With r2SCAN+SOC, we obtain for electrons in CsNdTe2 (space group R-3m) a Seebeck coefficient (1e+18 cm⁻³ doping, 600 K) of -613 μV K⁻¹, a Seebeck coefficient (1e+19 cm⁻³ doping, 600 K) of -416 μV K⁻¹, a Seebeck coefficient (1e+20 cm⁻³ doping, 600 K) of -225 μV K⁻¹ and a Seebeck coefficient (1e+21 cm⁻³ doping, 600 K) of -79 μV K⁻¹.
Calculations on beta-niobium subcarbide (space group P$\bar{3}$1m) (T = 600 K) with r²SCAN yield a phonon frequency at which cumulative κ$_{lat}$ reaches 50% of the total of 128 cm⁻¹ and a phonon frequency at which cumulative κ$_{lat}$ reaches 90% of the total of 211 cm⁻¹.
Calculations on anti-Ruddlesden-Popper Ca$_4$Sb$_2$O (space group I4/mmm) with r2SCAN+SOC yield an undoped electrical conductivity over relaxation time along the a axis at 600 K of 0.00013 ×10¹⁸ per Ω m s, an undoped electrical conductivity over relaxation time along the a axis at 900 K of 0.0078 ×10¹⁸ per Ω m s, a σ$_c$/τ (undoped, 600 K) of 5e-05 ×10¹⁸ per Ω m s and a σ$_c$/τ (undoped, 900 K) of 0.0029 ×10¹⁸ per Ω m s.
Calculations on the ruthenium 3d core state in Ru3 Sn7 (space group Im$\bar{3}$m) (reference: ruthenium, in space group 194) with r²SCAN yield a binding energy E$_B$ (E$_F$ = 0) of 278.94 eV, a core-electron binding energy shift (ΔCEBE) of -1.06 eV, an initial-state core-level shift of -1.33 eV and a core-hole screening contribution to the binding energy shift of 0.27 eV.
With r²SCAN, we obtain for SrAl2(PO4)2F2 (space group P212121) (at 600 K) a 3rd-order/2nd-order force ratio in percent for thermal displacements with classical statistics of 17, a four-phonon percentage of the total scattering rate of heat-carrying phonons of 14 and a percentage contribution of tunneling to thermal conductivity of 53.
With r2SCAN+SOC, we obtain for CB electrons in Ba1 Sb2 Zn2 (space group Pnma) (remark: The undoped crystal's own electrons and holes change the coefficient by 10 μV/K or more up to 10¹⁹ per cm³ at 300 K, up to 10²⁰ at 600 K and up to 10²⁰ at 900 K, and the second set's often at heavier doping and lower temperature too. Those values hang on the overlap, and on giving electrons and holes the same relaxation time. r2SCAN can close a real gap. HSE06 gives these bands a gap of 0.05 eV) a Seebeck coefficient (1e+18 cm⁻³ doping, 300 K) of -50 μV K⁻¹, a Seebeck coefficient (1e+19 cm⁻³ doping, 300 K) of -79 μV K⁻¹, a Seebeck coefficient (1e+20 cm⁻³ doping, 300 K) of -70 μV K⁻¹ and a Seebeck coefficient (1e+21 cm⁻³ doping, 300 K) of -21 μV K⁻¹.
Calculations on Mg1 N2 Ti1 (space group Pnma) with r²SCAN yield a one-dimensional rms displacement of Mg atoms at 0 K of 0.048 Å, a one-dimensional rms displacement of Ti atoms at 0 K of 0.038 Å and a one-dimensional rms displacement of N atoms at 0 K of 0.052 Å.
Calculations on C$_6$H$_{18}$Cl$_4$MnN$_2$ (space group P2$_1$/c) with r2SCAN+rVV10 (remark: has imaginary modes; without LO-TO splitting) yield a highest-frequency Γ mode without LO–TO splitting of 3267 cm⁻¹.
With PBEsol+U, we obtain for cobalt blue (CoAl$_2$O$_4$) an ε(0) of 9.3. In experiments on it, the static permittivity is 9.34 (polycrystal, microwave dielectric measurement).
Calculations on ordered GeSe$_{0.5}$S$_{0.5}$ (space group Pmc2$_1$) with r²SCAN yield a Frohlich parameter (hole) of 0.82 and an electron Fröhlich coupling constant of 0.48.
Calculations on δ-yttrium(III) sulfide with r²SCAN yield an average ħω_LO of 39 meV.
Calculations on Ag1 Al3 As2 Te2 (space group P$\bar{4}$m2) with r2SCAN and r2SCAN+rVV10 (remark: signs depend on the cell's orientation) yield an ionic contribution to the Pockels coefficient r$_{51}$ of 0.12 pm/V and an ionic contribution to the Pockels coefficient r$_{13}$ of 0.23 pm/V.